Calculated properties

With r2SCAN+rVV10, we obtain for CaIBr [Imma, no. 74] a calculated band gap of 4.32 eV. With r²SCAN, we obtain for BeWO4 (beryllium tungsten oxide) [P3121, no. 152] a calculated band gap of 5.36 eV. Calculations on Ag3Au5S4 (silver gold sulfide) [P-1, no. 2] with DD-r2SCANH with spin-orbit coupling yield a calculated band gap of 2.04 eV. With HSE, we obtain for CsYZn2Po4 [P-3m1, no. 164] a calculated band gap of 0.48 eV. With r²SCAN, we obtain for Li5Nd2Zn3Sb6 [R3m] (remark: 4f levels left out) a calculated band gap of 0.00 eV. Calculations on BaRh2Sb2 (barium rhodium antimonide) [I4/mmm, no. 139] with r2SCAN+rVV10 yield a calculated band gap of 0.00 eV. With HSE, we obtain for RbAlGe2O6 [P1, no. 1] a calculated band gap of 5.34 eV. With HSE, we obtain for SbBr4Cl [P-1] a calculated band gap of 1.76 eV. With r2SCAN+rVV10, we obtain for CsAsF4 [C2, no. 5] a calculated band gap of 5.17 eV. Calculations on the Y-Sc-Rh compound YSc4Rh [Cmcm, no. 63] with GGA-PBE yield a calculated band gap of 0.00 eV. With HSE, we obtain for double perovskite Ba2CoWO6 a calculated band gap of 3.50 eV. Measurements on it find an optical gap of 2.6 eV (single crystal, surface photovoltage at room temperature). With r2SCAN+rVV10, we obtain for Au2O3 [Fdd2] a calculated band gap of 1.31 eV.